First-principles data

Within r²SCAN, tetragonal Cl3 Cs1 (space group P4/mmm, tetragonal) is found to have a formation energy of -1.2 eV/atom.

Within r²SCAN, FeNi2Zn (space group I4/mmm) is found to have a calculated band gap of 0.0 eV.

Within r2SCAN+rVV10, CrF2 (space group P42/mnm) is found to have a net magnetic moment of 1.3 μB/atom.

Within HSEsol, tetragonal F3 Pb1 Rb1 (space group I4/mcm, tetragonal) is found to have a calculated least direct gap of 4.27 eV, a density of 5.65 g/cm³ and an energy above competing phases of 28 meV/atom.

Within HSE06, monoclinic As2 Au2 Cs2 Zn1 (space group C2/m, monoclinic) is found to have a calculated band gap of 2.2 eV.

Within r2SCAN+U, rhombohedral Fe1 La1 Mn1 O6 Sr1 (space group R3, rhombohedral) is found to have a density of 6.21 g/cm³.

Within RPBE, VCo5Pt2 (space group Amm2) (compare: mixture) is found to have a volume in RPBE of 12.67 Å³ per atom, a formation energy in RPBE of -0.192 eV per atom and a largest moment on an atom in RPBE of 1.91 μB.

Within r²SCAN, monoclinic Br2 F11 Fr5 Zr2 (space group C2/m, monoclinic) is found to have a density of 4.86 g/cm³ and an energy above competing phases of 36 meV/atom.

Within HSE06, K2Mg(CO3)2 (space group R-3m) is found to have a calculated least direct gap of 6.24 eV, a density of 2.74 g/cm³ and an energy above competing phases of -5 meV/atom. Measurements on it find a density of 2.671 g/cm³ (single crystal).

Within r2SCAN+rVV10, tetragonal B1 Cs1 Na2 P2 (space group I4/mmm, tetragonal) is found to have a formation energy of -0.5 eV/atom.

Within PBE, Ca2Au2Pb (space group P4/mbm) is found to have a volume of 26 Å³/atom. Measurements on it find a volume of 24.72 Å³/atom (293 K, diffraction).

Within PBE, NbNi3 (space group Pmmn) is found to have a density of 9.01 g/cm³, an energy above competing phases of -117 meV/atom, a cohesive energy of 5.63 eV/atom and a states at Fermi level of 0.69 per eV per atom.

Within r2SCAN+rVV10, BaTh(PO4)2 (space group C2/c) is found to have a calculated least direct gap of 5.90 eV.

monoclinic Cs1 F4 Ho1 (space group C2/m, monoclinic) was studied in r²SCAN (remark: 4f moments left out), where its net magnetic moment equals 0.0 μB/atom.

Within PBE, Lu2W3O12 (space group P-4) is found to have a net magnetic moment of 0.0 μB/atom.

Rb3TlO3 (space group C2/m) was studied in r2SCAN+rVV10, where its density equals 5.46 g/cm³, its energy above competing phases equals 7 meV/atom and its cohesive energy equals 3.16 eV/atom.